r2SCAN meta-GGA gives YPtAs [P-62m] a net magnetic moment μ of 0.00 Bohr magnetons per atom.
GGA-PBE predicts that NaOH [R-3] has an enthalpy of formation of -1.28 eV/atom. When NaOH (Cmcm) is measured, the formation enthalpy is -425.61 kJ/mol (298.15 K).
r2SCAN meta-GGA predicts that Hf3AlC2 MAX phase [P63/mmc] has an atomic volume of 15.2 A^3/atom.
r2SCAN meta-GGA predicts that U2Pt2Sn [P4/mbm] (NM calculation) has a theoretical VBM–CBM gap of 0.00 eV. In the lab, U2Pt2Sn (P42/mnm) shows a band gap of 0 eV (a metal, no gap).
GGA-PBE predicts that NdPdSn [P-62m] (remark: 4f moments left out) has a net magnetic moment μ of 0.00 Bohr magnetons per atom.
r2SCAN meta-GGA predicts that ThAu2 [P6/mmm] has a shear elastic modulus of 34 GPa and a Young's modulus of 93 GPa.
r2SCAN meta-GGA predicts that LiBaSb [P63/mmc] has a ρ_calc of 4.58 g/cm3 and a cohesion energy of 3.20 eV/atom.
r2SCAN meta-GGA gives Fe4BN5 [I-4] a ρ_calc of 5.19 g/cm3, a formation energy ΔEcp relative to the most competing phases of 133 meV per atom and a cohesion energy of 5.13 eV/atom.
r2SCAN+rVV10 gives Li2PtO4H4(OH)2 [C2] an atomic volume of 6.9 A^3/atom.
r2SCAN meta-GGA predicts that Na2LiSiH7 [C2/m] has a ρ_calc of 1.35 g/cm3 and a cohesion energy of 2.41 eV/atom.
r2SCAN+U+V gives Ba2Mn3As4 [Amm2] (element: Mn) a mean Hubbard parameter U from r2SCAN linear-response calculations of 5.13 eV and a mean linear-response V (metal–ligand, r2SCAN) of 0.12 eV.
GGA-PBE predicts that Mn3NiPd2 [P4/mmm] has a net magnetic moment μ of 0.00 Bohr magnetons per atom.
a learned potential, on a structure that the potential relaxed and DFT didn't predicts that Hg2Ti4N3 [P-3m1] has a V_MLIP (MLIP-relaxed geometry, not DFT-relaxed) of 12.53 A^3/atom, an E_f (MLIP energy and geometry, not DFT-relaxed) of -1.280 eV/atom and a MLIP energy above competing phases (MLIP-relaxed structure, no DFT relaxation) of 11 meV per atom.
r2SCAN+rVV10 gives KMn2Cd2P3 [R3m] a ρ_calc of 4.37 g/cm3, a formation energy ΔEcp relative to the most competing phases of 55 meV per atom and a cohesion energy of 3.06 eV/atom.
r2SCAN+rVV10 predicts that Sb2TeSe2 [P21/m] has a ρ_calc of 5.78 g/cm3 and a cohesion energy of 2.92 eV/atom.
GGA-PBE predicts that SrIn4As4 [P-3m1] has an atomic volume of 29.6 A^3/atom.